compound & space group & case & theory & remark & result & observed \\
\hline
monoclinic La$_2$YF$_3$Br$_6$ & C2/m, monoclinic & - & rVV10 & - & electron effective mass m* 0.99 m_e & - \\
Cu7Ag & Fm-3m & - & EAM (force field) & - & atomic volume 12.7 Å³ per atom & - \\
tetragonal ScAlN$_2$ & P4/mmm, tetragonal & +2.4% isotropic strain within the (001) plane & DFT (r2SCAN) & - & strain component in the direction normal to (001) -1.537 % & - \\
trigonal ZrPt$_2$SSe$_5$ & P3m1, trigonal & +2.25% uniaxial strain parallel to [0001] & HSE06+D3(BJ) & - & average DOS within approximately ±0.2 eV of the Fermi level 0.089 states/eV per atom; total energy per atom referenced to zero strain 1.439 meV/atom; uniaxial stress (+ tensile, − compressive) 0.994 GPa & - \\
Ti2Mn2AlGa3 & I4mm & - & DFT (r2SCAN) & - & average DOS within approximately ±0.4 eV of the Fermi level 0.605 states/eV per atom; spin polarization near E$_F$ -20.30 %; maximum local spin moment 3.476 μB & - \\
tetragonal Mn$_2$Fe$_2$Ni & I4mm, tetragonal & -0.5% uniaxial strain parallel to [001] & DFT (r2SCAN) & without LO-TO splitting & highest-frequency Γ mode without LO–TO splitting 303 cm^-1 & - \\
V3B4 & Immm & +2% uniaxial strain along [100] & DFT (r2SCAN) & - & a 3.027 Å; lattice parameter b 3.011 Å; c-axis lattice parameter 13.13 Å; ρ$_{calc}$ 5.441 g/cm^3; mean nearest-neighbor separation 1.957 Å; minimum distance from V to its nearest neighbors 2.198 Å & V3B4 (Immm): a = 2.986, b = 3.03, c = 13.18 Å (diffraction, on the paper's own axes); unstrained V3B4 (orthorhombic, Immm): density 5.43 g/cm³ (theoretical (X-ray) density) \\
Mg3BN3 & P4/mmm & +2% uniaxial strain along [001] & DFT (PBEsol) & - & atomic volume 10.8 Å³ per atom & unstrained Mg3BN3 (P63/mmc): volume 12.46 Å³/atom (diffraction) \\
tetragonal SiGe & P4$_3$22, tetragonal & +1.2% uniaxial strain parallel to [001] & WC & - & total energy per atom referenced to zero strain 1.058 meV/atom; uniaxial stress (+ tensile, − compressive) 1.298 GPa & - \\
scheelite-type yttrium orthovanadate & - & - & PET-OMAD-S (machine-learned potential) & - & atomic volume 11.6 Å³ per atom & YVO4 (I41/amd): volume 13.28 Å³/atom (diffraction) \\
Li3Ga & Fm-3m & - & HSEsol & - & atomic volume 15.7 Å³ per atom & - \\
trigonal Ga$_5$AlP$_4$As$_2$ & P3m1, trigonal & - & DFT (PBEsol) & - & hole effective mass (harmonic mean over directions) 0.197 m_e; shear modulus (VRH average) 46.50 GPa; Hill-averaged Young's modulus 115.1 GPa; C$_{11}$ 139.4 GPa; C$_{12}$ 42.84 GPa & - \\